{"formula": "Ga6AlSb7", "sg": "No. 44", "case": "at 3 GPa", "xc": "GGA-PBEsol", "hole mass (harmonic mean over directions) [m_e]": 0.077}
{"formula": "NiPS3", "sg": "No. 12", "case": "(001) biaxial strain, ε = +1%", "xc": "r²SCAN", "hole mass (harmonic mean over directions) [m_e]": 1.039, "largest spin moment on one atom [μB]": 1.369, "observed": "unstrained NiPS3 (C2/m): ordered moment = 1.05 μB (for Ni, by neutron diffraction)"}
{"formula": "ZrSi2C3", "sg": "No. 186", "xc": "PBEsol+SOC", "hole mass (harmonic mean over directions) [m_e]": 0.290}
{"formula": "AlB7As8", "sg": "No. 42", "xc": "rev-vdW-DF2", "remark": "doubtful", "hole mass (harmonic mean over directions) [m_e]": 0.417}
{"formula": "ZnN4H8Br2", "sg": "No. 12", "xc": "LDA", "remark": "doubtful", "hole mass (harmonic mean over directions) [m_e]": 1.981}
{"formula": "YScO3", "sg": "No. 10", "case": "(001) biaxial strain, ε = -1%", "xc": "GGA-PBE", "hole mass (harmonic mean over directions) [m_e]": 0.907, "energy relative to the unstrained cell [meV/atom]": 1.083, "mean in-plane stress, positive in tension [GPa]": -1.212}
{"formula": "Lu2YAlO6", "sg": "No. 87", "case": "using the Lu2ScAlO6 cell parameters", "xc": "TPSS", "remark": "doubtful", "hole mass (harmonic mean over directions) [m_e]": 1.734}
{"formula": "CaZn3O4", "sg": "No. 38", "case": "(010) biaxial strain, ε = +1%", "xc": "GGA-PBEsol", "remark": "doubtful", "hole mass (harmonic mean over directions) [m_e]": 0.694}
{"formula": "Ba2HfZrO6", "sg": "No. 225", "case": "at 3 GPa", "xc": "LDA", "remark": "doubtful", "hole mass (harmonic mean over directions) [m_e]": 1.183}
{"formula": "MgSnGe2N4", "sg": "No. 8", "case": "at 5 GPa", "xc": "GGA-PBEsol", "remark": "doubtful", "hole mass (harmonic mean over directions) [m_e]": 0.742}
{"formula": "BAlN2", "sg": "No. 115", "case": "-1.5% biaxial strain parallel to (001), zero out-of-plane strain", "xc": "PBE+D3(BJ)", "remark": "doubtful", "hole mass (harmonic mean over directions) [m_e]": 0.733}
{"formula": "WMo3S3Te5", "sg": "Pm", "case": "-1.6% biaxial strain in the (001) plane", "xc": "rev-vdW-DF2", "hole mass (harmonic mean over directions) [m_e]": 1.867, "energy relative to the unstrained cell [meV/atom]": 7.085, "mean in-plane stress, positive in tension [GPa]": -3.058}
{"formula": "ordered CdSe0.25Te0.75", "sg": "No. 156", "case": "(0001) biaxial strain, ε = -2%", "xc": "GGA-PBE", "remark": "doubtful: the gap is so narrow that the bands may be inverted", "hole mass (harmonic mean over directions) [m_e]": 0.117}
{"formula": "Ga8SnGeO16", "sg": "P-1", "case": "-2% biaxial strain in the (010) plane", "xc": "r²SCAN", "remark": "doubtful", "hole mass (harmonic mean over directions) [m_e]": 3.182}
{"formula": "AlB3N4", "sg": "Pmm2", "xc": "GLLB-SC", "remark": "doubtful", "hole mass (harmonic mean over directions) [m_e]": 1.209}
{"formula": "Na6Cl5Br", "sg": "No. 65", "xc": "r²SCAN", "hole mass (harmonic mean over directions) [m_e]": 1.397}